[r2SCAN+D3(BJ)] LaHCl₂ (R3m, no. 160): lattice constant a = 4.037 Å, lattice constant c = 19.32 Å
[PET-MAD-S 1.6 (machine-learned potential)] Cu₂SiSe₃ (Imm2, no. 44): volume = 21 Å³/atom
[GGA-PBEsol] Sc6Au5Ag (Cmmm), (010) surface, 14.3 Å film: surface energy = 1.3 J/m2
[MACE-MPA-0 (machine-learned potential)] Cd₂Hg₂ZnS₅ (Cm, no. 8): bulk modulus = 52 GPa
[GW (G0W0@r2SCAN)] BaMgLaRuO₆ (I-4, no. 82), Sr substituting for Ba (Sr_Ba), 1-in-4 replacement (remark: not the ground state): calculated widest gap near the Fermi level = 2.082 eV, calculated gap between filled and empty levels = 2.082 eV
[PBEsol+D3] LaH₂I (P-3m1, no. 164), isolated sheet, N = 2 layers: cleavage energy = 0.4 J/m2
[HISS] Ta₆W₅Mo (Immm, no. 71): calculated band gap = 0.0 eV
[rVV10] TiW₂NbSe₈ (P-6m2, no. 187), Mo substituting for W (Mo_W), 1-in-8 replacement: substitution energy = -0.4 eV
[vdW-DF] TiNiSi₂ (P4/nmm, no. 129), (101) surface, 9.8 Å thick (remark: doubtful: it includes the strain energy of another functional's geometry): surface energy = 1.8 J/m2
[HSE] IrCo₃Ni₂ (P3m1, no. 156), (11-20) surface, 3.8 Å thick: density of states within about 0.2 eV of the Fermi level = 0.222 states/eV per atom, spin polarisation near the Fermi level = 23.69 %
[GGA-PBEsol] BiTaO₄ (P-1, no. 2), As substituting for Ta (As_Ta) (site 2 of 2), 12.5% As-doped: calculated widest gap near the Fermi level = 2.875 eV, calculated gap between filled and empty levels = 2.875 eV [experimental value: undoped BiTaO4 (P-1): band gap = 3.06 eV (powder, UV-vis diffuse reflectance)]
[HSE] ordered Ta₀.₈Nb₀.₂Ir (P4/mmm, no. 123), (110) surface, 8.1 Å thick: calculated band gap = 0.0 eV
[HSE] Ga3BN3P (P3m1), (11-20) surface, 6.4 Å film: calculated band gap = 2.1 eV
[r2SCAN+D3(BJ)-ATM] Sr2CuGa (R3m), Zr substituting for Sr (site 1 of 2), 1 in 14: density of states within about 0.4 eV of the Fermi level = 0.757 states/eV per atom
[DFT-LDA] K₂Ag₂TiSe₄ (C222, no. 21), neutral Ti vacancy defect (Vac_Ti), supercell of 36 atoms (remark: doubtful: the moment doesn't fit the electron count, so bands are partly filled on this k-mesh): net spin moment of the cell = 2.733 μB, largest spin moment on one atom = 0.513 μB
[HSE12s] ordered ZnS₀.₄Te₀.₆ (I-4m2, no. 119), (100) surface, 6.2 Å thick (remark: doubtful: the cells may differ in a second way, such as a distortion that only some of them made, so their differences needn't come from the stated change): calculated smallest direct gap = 2.326 eV